We ran r²SCAN+SOC on Au₃LiY₄ (P4/mmm, tetragonal) and found that its mean atomic volume is 23.6 Å3/atom. In the lab, Ni2Si2Zr (I4/mmm) shows a volume of 13.61 Å³/atom (diffraction). We ran WC on Ni₂Si₂Zr (I4/mmm, tetragonal) and found that its mean atomic volume is 13.5 Å3/atom. When PtSSe₃Te₂Zr₂ (Cm, monoclinic) is calculated with rVV10, the mean atomic volume is 26.0 Å3/atom. As measured, ScOBr (Pmmn) has a volume of 20.36 Å³/atom (293 K, diffraction). We ran PET-MAD-S 1.6 (machine-learned potential) on scandium oxybromide (P4/nmm, tetragonal) and found that its mean atomic volume is 18.8 Å3/atom. We ran PBEsol on NbO₈YZr₂ (I-4, tetragonal) and found that its mean atomic volume is 11.5 Å3/atom. When FScSe (Cmcm, orthorhombic) is calculated with r2SCAN, the calculated band gap is 1.74 eV. We ran r2SCAN on CoCuRuTi₃ (P4mm, tetragonal) and found that its a is 3.026 Å, its c-axis lattice parameter is 9.085 Å, its mass density is 7.330 g cm⁻³, its mean nearest-neighbour distance is 2.608 Å and its mean bond length at the Co site for 8-fold coordination is 2.584 Å. When AuInLiY (F-43m, cubic) is calculated with LDA (remark: doubtful: the gap is so narrow that the bands may be inverted), the electron band mass is 0.52 m_0.